DFT results

Cs₆O (I4/mmm, No. 139)
functional: r2SCAN, for the best-conducting or the mean polarisation
energy of the lowest-lying plasmon mode for the most conducting or the mean polarization: 2.31 eV

ZrAuIn (F4̄3m, No. 216), temperature: 900, bands: hse06, carriers: holes, doping: 19
functional: phonons at Γ and the response to a field (r2SCAN)
static relative permittivity supplied to AMSET: 23.6
effective polar optical phonon energy: 23 meV

Ta₄OsSb₄ (I4/m, No. 87)
functional: r2SCAN+rVV10
elastic shear modulus: 49 GPa
elastic modulus: 124 GPa

LaCo₄Sn₃Sb₉ (R3, No. 146)
functional: r2SCAN+rVV10
ρ: 8.09 g/cm3
energy relative to competing phases: -11 meV per atom
cohesive energy (E_coh): 3.80 eV/atom

Ca₂Co₁₁O₂₂ (P1, No. 1)
functional: r2SCAN+U
volume: 12 Å3/atom

β-sodium ferrite
functional: r2SCAN+U
total magnetic moment per atom: 0.0 μB/atom
experiment: NaFeO2 (R-3m): saturation moment per atom 1.25 μB (in a saturating field, pulsed-field magnetization to 25 T)

YCu₃S₃(101̄1) slab (R3̄, No. 148)
functional: DFT (r2SCAN)
surface formation energy: 0.6 J/m²

BeSiO3 (Aem2), (100) surface
functional: DFT (r2SCAN)
surface formation energy: 1.3 J/m²

MgZn2O3 (Imm2)
functional: hybrid DFT (HSE06)
calculated smallest direct gap: 3.21 eV
experiment: MgZn2O3 (alloy, P63mc): band gap 3.99 eV (film, optical transmission)

MgCd₂Sb₂ (P3̄m1, No. 164)
functional: hybrid DFT (HSE06)
calculated electronic band gap: 0.0 eV

CoGe2 (Fm-3m)
functional: DFT (r2SCAN)
ρ: 7.72 g/cm3
energy relative to competing phases: 62 meV per atom
cohesive energy (E_coh): 4.16 eV/atom
D(E_F): 0.42 per eV per atom
experiment: CoGe2 (face-centered orthorhombic): density 7.5 g/cm³

HgZnAsCl (Pna21)
functional: DFT (r2SCAN)
volume: 29 Å3/atom

Be3BrCl5 (Pna21)
functional: HSE06+D3
calculated electronic band gap: 7.4 eV

CaCo6O12 (C2/m), temperature: 300
functional: r2SCAN+U
Γ_4ph/Γ_total of heat-carrying phonons at room temperature (r2SCAN+U, BTE): 5.2 %
mean free path at which the normalized cumulative κ_ph reaches 0.5 at room temperature in r²SCAN+U BTE calculations: 46.3 nm

Cu₃PSe₃S (Cm, No. 8)
functional: derived from AMSET without the carriers' screening of phonons (r2SCAN's bands fitted to HSE06's, with spin-orbit coupling), and from the phonons' Boltzmann equation (r2SCAN)
peak n-type ZT at room temperature with the calculated lattice thermal conductivity: 0.15

Zr₅N₆ (C2/m, No. 12)
functional: r2SCAN, for the best-conducting or the mean polarisation
energy of the lowest-lying plasmon mode for the most conducting or the mean polarization: 1.95 eV